Calculated properties

| Formula | Space group | System | Theory | Volume [Å³/atom] | experiment |
|---|---|---|---|---|---|
| In3GaPSb3 | Pmm2 | - | r2SCAN+D3(BJ)-ATM | 30.7 | - |
| GaAlN2 | P3m1 | +3% biaxial strain in the (0001) plane | CHGNet 0.3.0 (machine-learned potential) | 11.5 | - |
| HfCaB4C4 | P4/m | - | MACE-MPA-0 (machine-learned potential) | 9.4 | - |
| Ti4AlN3 | P63/mmc | -1.6% biaxial strain in the (0001) plane | DFT-PBEsol | 10.8 | unstrained Ti4AlN3 (P63/mmc): volume 11.33 Å³/atom (diffraction) |